PBE predicts that Sn3SeTe2 in P-3m1 (biaxially strained by -0.75% in the (0001) plane) has a strain energy Es of 0.818 meV/atom and a mean in-plane stress σ∥ (positive = tensile) of -0.560 GPa. PET-OMAD-S+D3(BJ) (machine-learned potential) predicts that zinc silicon nitride in R3m (pressurized to 9 GPa) has a volume per atom of 9.8 Å^3/atom. PBE gives MnFeCo3Pt3 in R-3m (remark: doubtful: it includes the strain energy of another functional's geometry) an E_form of -0.09 eV atom⁻¹. PBE+D3(BJ) predicts that GaBNP in R3m (in the unit cell of AlBNP) (remark: without LO-TO splitting) has a highest Γ-point phonon frequency of 930 cm⁻¹. PBE predicts that double perovskite Ba2CaIrO6 (remark: not the ground state) has a volume per atom of 15.1 Å^3/atom. Experimentally, Ba2CaIrO6 (Fm-3m) has a volume of 14.63 Å³/atom (298 K, diffraction). PBEsol predicts that LiPt6Cd in P4/mmm has an E_form of -0.27 eV atom⁻¹. r²SCAN gives Rb2PbCuBr6 in Fm-3m (in the unit cell of Cs2PbCuBr6) (remark: doubtful) a DOS near EF (about ±0.2 eV) of 0.224 states/eV per atom. MS2 predicts that bismuth oxyselenide in I4/mmm (-2.4% strain applied along the [001] axis) (remark: without LO-TO splitting) has a highest Γ-point phonon frequency of 435 cm⁻¹. r²SCAN gives ordered Si0.5Ge0.5 in P63/mmc a volume per atom of 17.8 Å^3/atom. PBE gives FeInAsS in P4/nmm a ρ of 5.786 g/cm³, a ⟨dNN⟩ of 2.595 Å, a unit cell dimension a of 4.997 Å, a c of 6.382 Å and an avg. NN distance at the In site (4 neighbors) of 2.658 Å. PBEsol+D3(BJ) predicts that ordered AlAs0.5Sb0.5 in R3m has a volume per atom of 25.6 Å^3/atom. HSE06+D3(BJ) predicts that AlB2N3 in Cmc21 (+3.6% shear strain between [010] and [001]) has a computed lowest direct bandgap of 5.774 eV. PBE+D3(BJ) gives Ge3Si3N8 in R-3m an electron effective mass m* of 0.35 m0. PET-OMAD-S (machine-learned potential) gives ordered Y3Sc0.5Al0.5N4 in C2/m a Hill shear modulus of 110.4 GPa and a polycrystalline Young's modulus (Hill) of 272.8 GPa. PET-OMat-S (machine-learned potential) predicts that InGa2N3 in I-4m2 has an elastic stiffness c44 of 114.0 GPa, a Poisson's ratio (Hill) of 0.260, a Vickers hardness HV from an empirical formula of 12.65 GPa, an isotropic aggregate VP of 6.427 km s⁻¹, a speed of sound (shear waves, polycrystal) of 3.659 km s⁻¹ and a Debye temperature (elastic) of 513.6 K. PBEsol+D3(BJ) predicts that CdC6 in P6/mmm has a computed band gap Eg of 0.00 eV.